Calculated properties

## Cd3SSeTe in Imm2
PET-MAD-S 1.6 (machine-learned potential) results
average volume per atom: 30 A^3/atom

## WMoSe3Te in Pmn21, no. 31
PBE+D3(BJ) results
average volume per atom: 21 A^3/atom

## Li4H8O4Br3Cl in Pm, no. 6
SevenNet-0 (machine-learned potential) results
average volume per atom: 13 A^3/atom

## Ga3AsSb2 in P3m1, no. 156
PET-OMAD-S (machine-learned potential) results
average volume per atom: 27 A^3/atom

## Ti2FeNi3O8 in C2/m
GGA-PBEsol results
average volume per atom: 10 A^3/atom

## wurtzite cadmium sulfide in P63mc, no. 186
GGA-PBE results
average volume per atom: 26 A^3/atom
measured: volume 25.12 Å³/atom (diffraction)

## GaAlSb2 in R3m, no. 160
GGA-PBE results
average volume per atom: 30 A^3/atom

## NiCu3 in Pmmm, no. 47
GGA-PBEsol results
average volume per atom: 11 A^3/atom